| Compound | Symmetry | System | Theory | Remark | Volume per atom [Å^3/atom] | experimental value |
|---|---|---|---|---|---|---|
| ordered MoSi₀.₅Ge₁.₅ | Pm | under an applied pressure of 15 GPa | GGA-PBEsol | - | 14 | - |
| ordered Sn₀.₂₅Si₀.₂₅Ge₀.₅O₂ | C2/m | C2/m ordered phase, 67% dissimilar pairs | rigid-ion Morse (force field) | - | 10 | - |
| Sn₂Si₇C | P1 | - | SevenNet-l3i5 (machine-learned potential) | doubtful: it relaxed to a cell whose proportions differ from the given one's by over 8% | 20 | - |
| Ga₃PSb₂ | C222₁ | - | GGA-PBE | - | 27 | - |
| TiCo₂Al | P4/mmm | - | PW91 | - | 12 | - |
| HfGeSiO6 | P2 | - | GGA-PBEsol | - | 18 | - |
| W₃Mn | R-3m | - | GGA-PBE | - | 15 | - |
| GeTe | F-43m | - | rev-vdW-DF2 | - | 38 | GeTe (Fm-3m): volume = 27.16 Å³/atom (diffraction) |
| ordered ZnS₀.₇₅Se₀.₂₅ | Pm | - | PBEsol+D3(BJ) | - | 19 | - |
| ordered Sr₀.₈₇₅Ca₀.₁₂₅TiO₃ | Pm-3m | - | rigid-ion Morse (force field) | - | 12 | - |
| diamond-cubic Ge | - | - | r²SCAN | - | 23 | volume = 22.64 Å³/atom (298 K, diffraction) |
| HfTi3O8 | C222 | +4.5% biaxial strain in the (010) plane | GGA-PBEsol | - | 12 | - |